Compound & Symmetry & Theory & Lattice constant c [Å] & expt. \\
\hline
Ni2In-type GaPtMn & - & GGA-PBEsol & 5.399 & a = 4.328, c = 5.576 Å (diffraction) \\
Ti$_5$Ge$_3$ & P6$_3$/mcm & GGA-PBEsol & 5.145 & a = 7.54, c = 5.22 Å (D8_8) \\
AlB2-type HfB$_2$ & - & GGA-PBE & 3.486 & a = 3.141, c = 3.47 Å (ZrB2 type, hexagonal, X-ray diffraction) \\
Sm2Ti2O5S2 & I4/mmm & GGA-PBE & 23.231 & a = 3.819, c = 22.964 Å (diffraction) \\
α-SnO & P4/nmm & GGA-PBE & 5.074 & c = 4.816 Å (litharge type (B10)) \\
PtMn & P4/mmm & GGA-PBE & 3.715 & c = 3.67 Å (powder) \\
orthorhombic ZrSrO$_3$ & Pnma & HSE06 & 5.780 & a = 5.804, b = 8.213, c = 5.808 Å (powder X-ray diffraction, on the paper's own axes) \\
C14 Laves phase Fe$_2$Ta & - & GGA-PBEsol & 7.734 & a = 4.8, c = 7.84 Å (MgZn2 type (C14)) \\
B$_6$P & R$\bar{3}$m & GGA-PBEsol & 11.789 & a = 5.989, c = 11.859 Å (powder X-ray diffraction) \\
YB$_4$ & P4/mbm & GGA-PBEsol & 3.991 & a = 7.111, c = 4.017 Å \\
3R-ZrCl$_2$ & - & HSE06 & 22.389 & a = 3.382, c = 19.38 Å (diffraction) \\
Ta$_4$Ba$_5$O$_{15}$ & P$\bar{3}$m1 & r²SCAN & 11.854 & a = 5.79, c = 11.802 Å (powder XRD) \\
Cu$_2$SrO$_2$ & I4$_1$/amd & GGA-PBE & 9.815 & a = 5.469, c = 9.826 Å (powder) \\
Ta$_4$CaO$_{11}$ & P6$_3$22 & GGA-PBE & 12.367 & a = 6.217, c = 12.271 Å (diffraction) \\
chalcopyrite ZnGeP2 & I-42d & GGA-PBEsol & 10.701 & a = 5.465, c = 10.708 Å (chalcopyrite, single crystal) \\
portlandite CaO$_2$H$_2$ & - & r²SCAN & 4.839 & c = 4.906 Å (hexagonal) \\
RbPb2Br5 & I4/mcm & r²SCAN & 14.843 & a = 8.43, c = 14.5 Å (K3_4) \\
Y$_5$Si$_3$ & P6$_3$/mcm & r²SCAN & 6.400 & a = 8.403, c = 6.303 Å (Mn5Si3 type) \\